Within Stillinger-Weber (force field), CdHg5Te6 (No. 156) (remark: without LO-TO splitting) is found to have a highest phonon wavenumber at q = 0 (without LO–TO splitting) of 198 1/cm. LiAgNb2O6 (No. 146) was studied in r²SCAN, where its calculated Eg equals 2.58 eV. Within r²SCAN, YInGe2O7 (No. 5) (+2% equibiaxial strain in (001)) is found to have a volume per atom of 13.6 Å3/atom. Ag3Ga2 (No. 164) was studied in HISS+SOC, where its electronic DOS in a window of about ±0.2 eV centered on the Fermi energy equals 0.188 states/eV per atom. Within WC, Rb2KInBr4 (No. 10) is found to have a volume per atom of 37.8 Å3/atom. Within HSE06, Fe2Rh (Fd-3m) (remark: doubtful) is found to have a lowest zone-centre optic mode frequency (negative when imaginary) of -56.94 1/cm. H3OI (No. 160) (same cell size and shape as H3OBr) was studied in SevenNet-0+D3(BJ) (machine-learned potential) (remark: without LO-TO splitting), where its highest phonon wavenumber at q = 0 (without LO–TO splitting) equals 2850 1/cm. AuSiAs (R3m) (-1.5% uniaxial strain along [11-20]) was studied in TASK, where its calculated Eg equals 1.37 eV. Zn2PbO4 (Fd-3m) was studied in r²SCAN, where its lowest zone-centre optic mode frequency (negative when imaginary) equals 100.9 1/cm. TiZrMoSi6 (No. 3) was studied in HSE06, where its electronic DOS in a window of about ±0.2 eV centered on the Fermi energy equals 0.209 states/eV per atom. ordered Cd0.75Zn0.25Se (No. 160) was studied in HSE06, where its volume per atom equals 27.5 Å3/atom. Y4Pt3Pd (No. 123) was studied in r²SCAN, where its electronic DOS in a window of about ±0.2 eV centered on the Fermi energy equals 0.532 states/eV per atom. Experiment gives MgSiP2 (I-42d) a band gap of 2.34 eV (chalcopyrite, UV-vis-NIR transmittance). Within HSE06, chalcopyrite MgSiP2 (No. 122) is found to have a calculated Eg of 2.01 eV. Ag2CaCl4 (No. 12) was studied in GGA-PBEsol, where its conduction-band effective mass equals 0.41 m0. Within r²SCAN, Ag2Al2S3O (No. 7) is found to have a harmonic average of the effective mass of holes over crystal directions of 1.079 m0, a highest zone-center phonon frequency of the computed cell of 849.4 1/cm and a mixing energy relative to AgAlO2 and AgAlS2 in the Pna21 structure of 16.95 meV per atom. Within GGA-PBEsol, MoPt2-type VPt2 (+1% equibiaxial strain in (001)) is found to have an electronic DOS in a window of about ±0.2 eV centered on the Fermi energy of 0.704 states/eV per atom, a mean magnitude of the group velocity on the Fermi surface of 4.547 10⁵ m/s, a strain energy of 4.504 meV per atom and a half-trace of the in-plane stress tensor (compression negative) of 4.911 GPa. TaPd (P4/mmm) was studied in HSE06, where its lowest zone-centre optic mode frequency (negative when imaginary) equals 124.7 1/cm. Within MACE-MPA-0 (machine-learned potential), Sr3Zn2O5 (Immm) is found to have a heat of formation of -2.25 eV atom⁻¹. TaNbPt2S6Se2 (Cm) was studied in PET-OMAD-S (machine-learned potential) (remark: doubtful: it includes the strain energy of another functional's geometry), where its mixing energy relative to NbPtS3Se and TaPtS3Se in the Pm structure equals -0.994 meV per atom. Within optB88-vdW, Mg3ZnO4 (P4/nmm) (-2.25% biaxial strain in the (001) plane) is found to have a calculated Eg of 2.70 eV. Within HSE06, LaAuSe2 (No. 58) (same cell size and shape as LaAuS2) is found to have an average nearest-neighbour interatomic distance of 2.565 Å and an average Se-site bond length (first coordination sphere) of 2.446 Å. VMoIrCu (No. 47) was studied in HSEsol, where its electronic DOS in a window of about ±0.2 eV centered on the Fermi energy equals 0.440 states/eV per atom and its mean magnitude of the group velocity on the Fermi surface equals 5.779 10⁵ m/s. HgGa4P4Se (No. 160) was studied in evGW0@r2SCAN, where its calculated Eg equals 1.68 eV. Ti2MoNi (No. 123) was studied in HSE06, where its electronic DOS in a window of about ±0.2 eV centered on the Fermi energy equals 0.666 states/eV per atom and its mean magnitude of the group velocity on the Fermi surface equals 4.017 10⁵ m/s. Within BEEF-vdW, ordered Ta0.75Nb0.25S2 (No. 166) is found to have a volume per atom of 21.4 Å3/atom. Lu2Se3 (No. 167) was studied in r²SCAN, where its lowest zone-centre optic mode frequency (negative when imaginary) equals 59.52 1/cm, its ε∞ (isotropic average) equals 6.572, its n_avg (long-wavelength limit, mean over directions) equals 2.563 and its birefringence Δn (ne − no) equals 0.004. Within HSE06, NaOsF6 (No. 166) is found to have a calculated Eg of 3.54 eV. LuSi2NbO8 (No. 82) was studied in GGA-PBEsol, where its heat of formation equals -2.94 eV atom⁻¹. Within WC, ordered Sn0.25Si0.25Ge0.5 (No. 25) (-2.4% uniaxial strain parallel to [100]) is found to have a calculated Eg of 0.00 eV. BeZnTe2 (R3m) (+1.2% biaxial strain in the (0001) plane) was studied in r²SCAN, where its strain energy equals 2.585 meV per atom and its half-trace of the in-plane stress tensor (compression negative) equals 1.544 GPa. Within SevenNet-0 (machine-learned potential), Ca4PSbO (No. 107) is found to have a volume per atom of 24.3 Å3/atom. In2Al (C2/m) (on the lattice of In2Sn) was studied in SOGGA11 (remark: doubtful), where its electronic DOS in a window of about ±0.2 eV centered on the Fermi energy equals 0.518 states/eV per atom.